Q: What does LAK give for LiAlSe2 (R3m)?
A: The calculated energy gap is 1.5 eV.
In experiments on LiAlSe2 (Pna21), the band gap is 3.6 eV (powder, optical band gap).